orthorhombic MnCoPd3Pt3 intermetallic (Pmm2) by DFT (LDA) → magnetic moment 1.0 Bohr magnetons per atom
tetragonal Fe2CoPd intermetallic (P4mm), on the lattice of Fe2CoNi by revTPSS → magnetic moment 1.9 Bohr magnetons per atom
monoclinic cesium sodium vanadium oxide Cs2NaVO4 (P21/m) by DFT-r2SCAN → magnetic moment 0.0 Bohr magnetons per atom
tetragonal hafnium vanadium oxide HfVO4 (I-4m2), spins alternating (101) planes by DFT-PBEsol → magnetic moment 0.0 Bohr magnetons per atom
orthorhombic ZnMn5Ir2 intermetallic (Amm2) by LAK → magnetic moment 2.4 Bohr magnetons per atom
rhombohedral Co3FeGeSi3 (R3) by DFT-PBEsol → magnetic moment 0.1 Bohr magnetons per atom
chromium niobium selenide CrNbSe4, two-dimensional crystal by DFT (LDA) → magnetic moment 0.4 Bohr magnetons per atom
Bi3MnO6 (P31c) by PBE+U → magnetic moment 0.4 Bohr magnetons per atom
tetragonal Fe5Co4Pd intermetallic (P4/m) by DFT-PBE → magnetic moment 2.1 Bohr magnetons per atom
tetragonal Co2PdPtCu4 intermetallic (P4mm), +1.5% biaxial strain in the (001) plane by WC → magnetic moment 0.5 Bohr magnetons per atom
trigonal niobium tungsten chromium nitride NbW3CrN5 (P3m1), -1.5% biaxial strain in the (0001) plane, other dimensions held by DFT-PBEsol → magnetic moment 0.0 Bohr magnetons per atom
rhombohedral nickel zirconium oxide NiZrO3 (R3c) by DFT-PBEsol → magnetic moment 0.0 Bohr magnetons per atom
orthorhombic FeMnPdNi intermetallic (Pmmm) by DFT-PBE → magnetic moment 1.9 Bohr magnetons per atom
cubic FePd3 intermetallic (Pm-3m), on the lattice of FeCo3 by DFT-r2SCAN → magnetic moment 1.1 Bohr magnetons per atom [experimental value: unstrained FePd3 (Cu3Au type, Pm-3m): saturation moment per atom = 1.09 μB (0 K, ordered state)]
hexagonal chromium nickel arsenide CrNiAs (P-62m) by DFT-r2SCAN → magnetic moment 1.0 Bohr magnetons per atom [experimental value: saturation moment per atom = 0.3713 μB (powder, 4.2 K, SQUID magnetometry)]
tetragonal erbium cobalt manganese silicide ErCoMnSi2 (I-4m2) by DFT-PBEsol (remark: not the ground state) → magnetic moment 0.9 Bohr magnetons per atom
rhombohedral tantalum chromium carbide TaCrC2 (R-3m), on the lattice of TaWC2 by DFT-PBE → magnetic moment 0.5 Bohr magnetons per atom
TiReSe4 (P-6m2) by DFT (LDA) → magnetic moment 0.0 Bohr magnetons per atom
orthorhombic tantalum titanium ruthenium oxide TaTi2RuO8 (Pmmm) by DFT-PBEsol → magnetic moment 0.1 Bohr magnetons per atom
ReNbTe4 (P3m1) by r2SCAN+rVV10 → magnetic moment 0.2 Bohr magnetons per atom
orthorhombic CoFe2 intermetallic (Fmmm), -2% biaxial strain in the (001) plane by DFT-PBE → magnetic moment 2.3 Bohr magnetons per atom
rhombohedral NiRu intermetallic (R-3m), on the lattice of NiFe by DFT-PBEsol → magnetic moment 0.0 Bohr magnetons per atom
triclinic Mn4Sb2Sn2O13 (P1) by PBE+U → magnetic moment 0.0 Bohr magnetons per atom
rhombohedral calcium zinc iron oxide CaZnFe4O8 (R3m) by DFT (LDA) → magnetic moment 0.6 Bohr magnetons per atom
Mg4GdZn2Al6 (Immm) by PBE+U → magnetic moment 0.0 Bohr magnetons per atom
Ir2CoO6 (C2/c) by PBE+U → magnetic moment 0.3 Bohr magnetons per atom
hexagonal nickel silicide Ni2Si (P63/mmc), on the lattice of Ni2Ge by revTPSS → magnetic moment 0.0 Bohr magnetons per atom
WVS2Se2 (P3m1) by PBE+D3(BJ) → magnetic moment 0.1 Bohr magnetons per atom
orthorhombic PtPdNi2 intermetallic (Pmmm) by DFT-PBE → magnetic moment 0.5 Bohr magnetons per atom
rhombohedral lithium magnesium manganese oxide Li2MgMn3O8 (R-3m), +2.4% uniaxial strain along [0001] by DFT-r2SCAN → magnetic moment 0.6 Bohr magnetons per atom [experimental value: Li2MgMn3O8 (P4332): net moment = 0.643 μB/atom (roughly, at 1.8 K, by magnetisation measurements, on a polycrystal)]
Ta6V3Ni3C2 (Imm2) by DFT-PBE → magnetic moment 0.0 Bohr magnetons per atom
V2HfCN2 (I4/mmm), on the lattice of Zr2HfCN2 by SCAN → magnetic moment 0.6 Bohr magnetons per atom